First-principles data

chalcopyrite MgSiP<sub>2</sub>, +0.75% [100]/[001] shear strain by PBEsol (remark: doubtful) -> average high-frequency dielectric constant 8.890, n<sub>avg</sub> (long-wavelength limit, mean over directions) 2.982; vs experimental value: unstrained MgSiP2 (I-42d): electronic permittivity = 7.622 (single crystal, along c, ellipsometry)